First-principles data

We ran LAK on BiSbSeTe2(010) (Cm, no. 8) (4.2 Å slab) and found that its CBM depth below vacuum is 3.43 eV.

We ran PBE on the neutral selenium vacancy in a sheet of gallium(II) selenide (GaSe) (36 atoms/cell) and found that its CBM depth below vacuum is 4.63 eV.

When the (11-20) surface of rhombohedral LaGaO3 (R-3c) (8.3 Å film) is calculated with PBEsol, the CBM depth below vacuum is 3.50 eV.

As measured, ZrO2 (phase not stated) has an electron affinity of 2.4 eV. When the (100) surface of ZrO2 (P42/nmc) (7.2 Å film) is calculated with vdW-DF-cx, the CBM depth below vacuum is 2.60 eV.

When a sheet of In2Ga2SSe3 (Cm) (2 layers) is calculated with PBE+D3 (remark: doubtful), the CBM depth below vacuum is 4.86 eV.

When AlGaPSb(11-20) (R3m, no. 160) (8.2 Å slab) is calculated with PBE, the CBM depth below vacuum is 3.95 eV.

When the (100) surface of matlockite-type BaFCl (P4/nmm) (11.1 Å film) is calculated with LDA, the CBM depth below vacuum is 1.46 eV.

We ran r²SCAN on TaNO(001) (C2/m, no. 12) (12.8 Å slab) and found that its CBM depth below vacuum is 4.29 eV.

We ran PBE on the (110) facet of bismuth tantalate (BiTaO4) (I41/amd, no. 141) (10.5 Å slab) and found that its CBM depth below vacuum is 4.23 eV.

When the (010) surface of MgCdZn2S4 (Cm) (9.8 Å film) is calculated with PBEsol, the CBM depth below vacuum is 3.76 eV.

We ran PBEsol on Al2GaAs3(100) (I-4m2, no. 119) (4.0 Å slab) and found that its CBM depth below vacuum is 3.79 eV.

When the (110) facet of calcium selenite (CaSeO3) (Pnma, no. 62) (5.2 Å slab) is calculated with HSE06@PBE, the CBM depth below vacuum is 1.36 eV.

Experiment gives SiO2 (phase not stated) an electron affinity of 0.9 eV. We ran PBEsol on the (110) surface of orthorhombic tridymite (SiO2) (C2221) (4.4 Å film) and found that its CBM depth below vacuum is 3.02 eV.

We ran PBE on ordered Sn0.5Si0.5O2(100) (I-4, no. 82) (13.1 Å slab) and found that its CBM depth below vacuum is 5.48 eV.

We ran r²SCAN on a 2D slab of beta-magnesium dichloride (3L) and found that its CBM depth below vacuum is 1.99 eV.

We ran PBE on a (11-20) surface slab of ordered Cd0.5Hg0.5Te (~9 Å thick ({110} of the parent cubic lattice), outermost Te replaced by S) and found that its CBM depth below vacuum is 4.80 eV.

We ran HSE06+D3(BJ) on β-germanium(IV) nitride(0001) (4.7 Å slab) and found that its CBM depth below vacuum is 5.51 eV.

In experiments on SnO (P4/nmm), the electron affinity is 3.8 eV (printed film about 4 nm thick, UPS). When a 2D slab of tetragonal stannous oxide (2L) is calculated with revPBE+D3(BJ), the CBM depth below vacuum is 3.39 eV.

When BN (cubic, F-43m) is measured, the electron affinity is -0.3 eV. When w-boron nitride(10-10) (P63mc, no. 186) (11.0 Å slab) is calculated with RPBE, the CBM depth below vacuum is 2.47 eV.

Experiment gives InN (P63mc) an electron affinity of 5.8 eV. When the (11-20) surface of wurtzite InN (P63mc) (5.4 Å film) is calculated with PBE, the CBM depth below vacuum is 4.82 eV.

When CuTe2Br(010) (P21/c, no. 14) (9.6 Å slab) is calculated with BLYP+D3(BJ), the CBM depth below vacuum is 4.93 eV.

When Al4P2AsSb(010) (Cm, no. 8) (8.1 Å slab) is calculated with r2SCAN+rVV10, the CBM depth below vacuum is 4.24 eV.

We ran PBE+D3(BJ) on a 2D slab of Sb4AsTe4Br (remark: doubtful) and found that its CBM depth below vacuum is 4.51 eV.

We ran PBEsol on In4NAs3(11-20) (R3m, no. 160) (6.1 Å slab) and found that its CBM depth below vacuum is 4.31 eV.

We ran PBE0@PBE on M'-type yttrium tantalate(010) (16.3 Å slab) and found that its CBM depth below vacuum is 2.48 eV.

We ran WC on a (110) film of TiO2 (about 13 Å thick) and found that its CBM depth below vacuum is 5.28 eV.

We ran HSE06 on ordered CdSe0.2Te0.8(11-20) (R3m, no. 160) (9.2 Å slab) and found that its CBM depth below vacuum is 3.81 eV.

We ran HSE06@PBE on SnZrS4(110) (Imma, no. 74) (5.1 Å slab) and found that its CBM depth below vacuum is 4.37 eV.

We ran PBE0@PBE on β-pentalithium aluminate(010) (12.8 Å slab) and found that its CBM depth below vacuum is 1.12 eV.

We ran PBEsol on ordered Si1.5Ge0.5C(100) (Imm2, no. 44) (6.2 Å slab) and found that its CBM depth below vacuum is 4.78 eV.

In the lab, PbTe (Fm-3m) shows an electron affinity of 4.6 eV (photoemission). When the (110) surface of rock-salt PbTe (Fm-3m) (13.9 Å film) is calculated with r²SCAN, the CBM depth below vacuum is 3.86 eV.

As measured, In2O3 (Ia-3) has an electron affinity of 4.5 eV. When rh-indium(III) oxide(0001) (9.7 Å slab) is calculated with PBE, the CBM depth below vacuum is 4.99 eV.